Computed values

r2SCAN+D3(BJ) run on TiNBr (R-3m), uniaxial strain ∥ [11-20]: -2% finished: volume = 15.9 Å³ per atom; vs expt.: unstrained TiNBr (Pmmn): volume = 18.26 Å³/atom (diffraction)
LDA run on NaCdClBr2 (P21/m) (remark: doubtful: it includes the strain energy of another functional's geometry) finished: formation energy = -1.42 eV per atom
AM05 run on Ag4InSn3Sb4 (Pm) finished: volume = 23.1 Å³ per atom
PBEsol run on In2CS (I-42d) finished: hole mass (harmonic mean over directions) = 0.170 m_e, shear modulus (Hill average) = 37.76 GPa, Young's modulus (Hill average) = 98.80 GPa, elastic constant C11 = 119.0 GPa, elastic constant C12 = 69.68 GPa
PET-OMAD-S (machine-learned potential) run on MgCdZnS3 (P63mc) finished: volume = 22.1 Å³ per atom
HSE06 run on BaCdO2 (Pnma), constrained to the SrCdO2 lattice finished: calculated smallest direct gap = 2.671 eV
HSE06 run on SrNi2In2 (I4/mmm) finished: formation energy = -0.19 eV per atom
r2SCAN+SOC run on Ta2GeSi3 (Cm), constrained to the W2GeSi3 lattice finished: density of states within about 0.2 eV of the Fermi level = 0.243 states/eV per atom
HLE17 run on BeZn3S4 (I-42m) finished: hole mass (harmonic mean over directions) = 0.546 m_e
r2SCAN run on In4GaSb5 (Imm2) finished: longest distance from Sb to its first shell of neighbours = 2.840 Å
rev-vdW-DF2 run on Hf3Pt2 (P-3m1) finished: formation energy = -0.72 eV per atom
r2SCAN run on RhPb2 (Fm-3m) finished: highest zone-centre vibration of the computed cell = 131.4 cm⁻¹
PBEsol run on Ge5C (P21) finished: density of states within about 0.4 eV of the Fermi level = 0.338 states/eV per atom
LMBJ run on Al2CO (R-3m) finished: electron effective mass = 0.35 electron masses
r2SCAN run on BaCaZnBi2 (Cmc21), (001) in-plane biaxial strain of +0.5% finished: lattice constant a = 4.794 Å, lattice constant b = 18.69 Å, lattice constant c = 7.497 Å, density = 6.532 g/cm³, mean distance to the nearest neighbour = 3.073 Å, shortest distance from Ca to its first shell of neighbours = 3.232 Å
PBEsol run on CaBiS2Br (C2/m), (010) in-plane biaxial strain of +2% finished: lowest optical phonon at the zone centre (negative if imaginary) = 31.15 cm⁻¹, mean electronic relative permittivity = 6.267, long-wavelength refractive index (mean over directions) = 2.503
PBEsol run on Hf2VTiN4 (Pmm2) finished: volume = 10.3 Å³ per atom
v2-sregTM run on AgGeSeS2 (C2/m), (001) in-plane biaxial strain of +3% finished: density of states within about 0.2 eV of the Fermi level = 0.631 states/eV per atom
PBEsol run on SrPtO3 (Cmcm) (remark: doubtful) finished: mean electronic relative permittivity = 7.423, long-wavelength refractive index (mean over directions) = 2.724
r2SCAN run on Os2AlInO8 (P-1) finished: magnetic moment = 0.16 μB per atom
vdW-DF2 run on Sr3ZnN2O (P4/mmm) finished: hole mass (harmonic mean over directions) = 0.703 m_e
r2SCAN run on FeCd2 (Cmcm) (remark: without LO-TO splitting) finished: highest zone-center phonon = 205 cm⁻¹
r2SCAN run on Mg3Zn3Se4Te2 (P3m1) (remark: without LO-TO splitting) finished: highest zone-center phonon = 312 cm⁻¹
HSE06 run on YSc2InN4 (Pmmm) finished: calculated smallest direct gap = 1.815 eV